| Formula | Symmetry | Method | Remark | Result | measured |
|---|---|---|---|---|---|
| ZnTe | P-3m1 | rev-vdW-DF2 | - | harmonic mean of the directional hole effective masses 0.273 m₀; G_VRH 13.41 GPa; VRH Young's modulus 33.99 GPa; stiffness matrix element C11 70.70 GPa; stiffness matrix element C12 22.46 GPa | ZnTe (F-43m): hole mass 0.68 m_e, shear modulus 23.4 GPa, Young's modulus 61 GPa (literature aggregate value) |
| Br2GeI | #12 | r2SCAN+D3(BJ) | - | harmonic mean of the directional hole effective masses 2.169 m₀ | - |
| YWN3 | C2/m | r²SCAN | doubtful | harmonic mean of the directional hole effective masses 1.331 m₀ | - |
| Ba3O7Sn2 | #65 | GGA-PBEsol | - | harmonic mean of the directional hole effective masses 1.219 m₀ | - |
| O3S | #40 | LDA | doubtful | harmonic mean of the directional hole effective masses 5.234 m₀ | - |
| CuCd2GaTe4 | Pmn21 | LDA | - | harmonic mean of the directional hole effective masses 0.104 m₀ | - |
| BaSrTl4Te4 | P2/m | rVV10 | - | harmonic mean of the directional hole effective masses 0.323 m₀; G_VRH 13.12 GPa; VRH Young's modulus 33.46 GPa; ν_VRH 0.275 | - |
| LiScSe2 | P3m1 | r²SCAN | - | harmonic mean of the directional hole effective masses 0.421 m₀; G_VRH 14.06 GPa; VRH Young's modulus 38.28 GPa; stiffness matrix element C11 98.06 GPa; stiffness matrix element C12 27.36 GPa | - |